| crystal | symmetry | system | method | remark | result | lab value |
|---|---|---|---|---|---|---|
| monoclinic AgCd2FeTe4 | Cm | +2% (001) biaxial strain | SevenNet-l3i5 (machine-learned potential) | - | energy relative to the unstrained cell 3.121 meV/atom; mean in-plane stress, positive in tension 0.756 GPa | - |
| RhCd2 | P4/mmm | -0.8% biaxial strain in the (001) plane | MACE-MPA-0 (machine-learned potential) | without LO-TO splitting | highest zone-center phonon 198 cm-1 | - |
| trigonal K2SnF6 | P-3 | - | optB88-vdW | - | electron effective mass 0.78 m_e | - |
| rutile HfO2 | P42/mnm | - | PBEsol | - | lattice constant a 4.839 Å; lattice constant c 3.215 Å; density 9.286 g/cm³; mean distance to the nearest neighbour 2.087 Å | HfO2 (phase not stated): density 10.2 g/cm³ |
| Ti7C2N5 | C2/m | C2/m order with 52% unlike pairs | PBE | - | volume 10 Å³/atom | - |
| trigonal GaBP2 | P3m1 | - | PBEsol | - | shear modulus (Hill average) 73.35 GPa; Young's modulus (Hill average) 180.1 GPa; elastic constant C11 199.1 GPa; elastic constant C12 63.92 GPa; elastic constant C13 42.10 GPa; elastic constant C33 307.9 GPa | - |
| monoclinic ordered Sn0.5Si0.5O2 | P2 | -0.8% (100) biaxial strain | PBE | - | volume 15 Å³/atom | - |
| orthorhombic K2TeOF4 | Cmcm | - | r²SCAN | - | volume 17 Å³/atom | volume 17.95 Å³/atom (diffraction) |
| hexagonal SnReS4 | P-6m2 | - | vdW-DF-C09 | - | elastic constant C33 67.88 GPa; elastic constant C44 14.02 GPa | - |
| rock salt InN | Fm-3m | - | PBE | without LO-TO splitting | highest zone-center phonon 250 cm-1 | InN (F-43m): highest zone-centre phonon 457 cm⁻¹ (film, Raman scattering) |
| 2H-SiC | P63mc | [0001] axis strained uniaxially by -1% | HSE06@PBE | - | theoretical smallest direct gap 4.966 eV | unstrained SiC (cubic, F-43m): smallest direct gap 6.0 eV (300 K) |
| tetragonal ordered In0.75Ga0.25S | I422 | under 0.5 GPa pressure | PBE | - | volume 25 Å³/atom | - |
| HfZrSe4 | P21/m | -2% uniaxial strain along [100] | PBEsol | - | hole mass (harmonic mean over directions) 0.272 m_e | - |
| monoclinic Ni3Cd3S4 | Pm | - | PBEsol | - | formation energy -0.3 eV/atom | - |
| trigonal HfMoCN | P3m1 | -1.5% (0001) biaxial strain | PET-OMat-S (machine-learned potential) | - | volume 11 Å³/atom | - |
| Fe3PtNi3 | R3m | - | r²SCAN | doubtful: it includes the strain energy of another functional's geometry | formation energy 0.0 eV/atom | - |
| orthorhombic Ba4Ti3O10 | Cmce | [010] axis strained uniaxially by +1.2% | rigid-ion Morse (force field) | doubtful | energy relative to the unstrained cell 1.254 meV/atom; uniaxial stress, positive in tension 2.399 GPa | - |
| SnSSe | - | 2D form | HSE06 | doubtful | electron affinity 4.8 eV | - |
| tetragonal La2AlRuO6 | P4/mmm | - | PET-OMat-S (machine-learned potential) | without LO-TO splitting | highest zone-center phonon 725 cm-1 | - |
| orthorhombic CsHoCoSe3 | Cmcm | - | PBE | - | formation energy -1.4 eV/atom | - |
| Cd2SeTe | Pmn21 | - | PBEsol | - | hole mass (harmonic mean over directions) 0.120 m_e | - |
| tetragonal ordered Mg0.5Zn0.5O | P-4m2 | - | rigid-ion Morse (force field) | - | volume 12 Å³/atom | - |
| CuPt-ordered InAlP2 | R3m | - | PBEsol | - | lattice constant a 4.010 Å; lattice constant c 19.66 Å; density 3.708 g/cm³; mean distance to the nearest neighbour 2.408 Å | - |
| trigonal Hf2MoN3 | P-3m1 | - | PET-OMAD-S (machine-learned potential) | - | volume 11 Å³/atom | - |